r²SCAN, of the electrons alone, at long wavelengths gives monoclinic LuNaO2 (C2/c, #15) a refractive index of 1.875 and a birefringence of 0.100.
r²SCAN, of the electrons alone, at long wavelengths predicts that CsAlSe2 (C2/c) has a refractive index of 1.905 and a birefringence of 0.176.
The DFT code (rVV10) predicts that ZSM-22-type SiO2 (TON) with 10 CH2 linkages has a refractive index of 1.599, a static permittivity of 3.97 and a density of 1.73 g/cm³.
PBE-D4 predicts that a ZIF with beryllium centers, fluorine at ring sites 4 and 5, and bromine at site 2 has a refractive index of 1.455, a static permittivity of 2.37 and a largest sphere that fits of 9.11 Å.
r²SCAN, of the electrons alone, at long wavelengths gives tetragonal Zr3PbSi4O16 (P-4m2, #115) a refractive index of 2.018 and a birefringence of 0.008.
r²SCAN, of the electrons alone, at long wavelengths gives tetragonal scandium niobate (ScNbO4) (I4_1/a, #88) a refractive index of 2.307 and a birefringence of 0.121.
r²SCAN, of the electrons alone, at long wavelengths gives cubic Ba3RaO4 (Pm-3m, #221) a refractive index of 1.973 and a birefringence of 0.000.
PBE-D4 predicts that laumontite-type SiO2 with 6 –S– linkages has a refractive index of 1.572, a static permittivity of 3.98 and a density of 1.90 g/cm³.
r²SCAN, of the electrons alone predicts that tetragonal Mg2NaRbH6 (P4/mmm, #123) has a refractive index of 1.836 and a birefringence of 0.007.
r²SCAN, of the electrons alone, at long wavelengths predicts that monoclinic Pb2TlO2Cl3 (C2/m, #12) has a refractive index of 2.192 and a birefringence of 0.177.
PBE-D4 gives a ZIF with zinc centers, nitrogen at ring sites 4 and 5, and chlorine at site 2 a refractive index of 1.300, a static permittivity of 2.10 and a density of 1.08 g/cm³.
PBE-D3 predicts that Be-based ZIF bearing Cl at ring positions 2, 4 and 5 has a refractive index of 1.539, a static permittivity of 2.62 and a density of 1.61 g/cm³.
PBE-D4 predicts that ZIF(Be) functionalized with CH3 at ligand site 2 and having Cl at sites 4 and 5 has a refractive index of 1.527, a static permittivity of 2.61 and a largest sphere that fits of 8.24 Å.
PBE perturbation theory gives Mg-based ZIF bearing F at ring positions 2, 4 and 5 a refractive index of 1.258.
PBE-D4 predicts that Zn-based ZIF bearing F at ring positions 2, 4 and 5 has a refractive index of 1.296, a static permittivity of 1.97 and a density of 1.27 g/cm³.
r²SCAN, of the electrons alone, at long wavelengths predicts that rhombohedral LiSiBO4 (R3, #146) has a refractive index of 1.625 and a birefringence of 0.014.
r²SCAN, of the electrons alone, at long wavelengths gives rhombohedral LaAlO3 (R-3c) a refractive index of 2.097 and a birefringence of 0.012. Measurements on it find a refractive index of 2 (at 1240 nm, spectroscopic ellipsometry).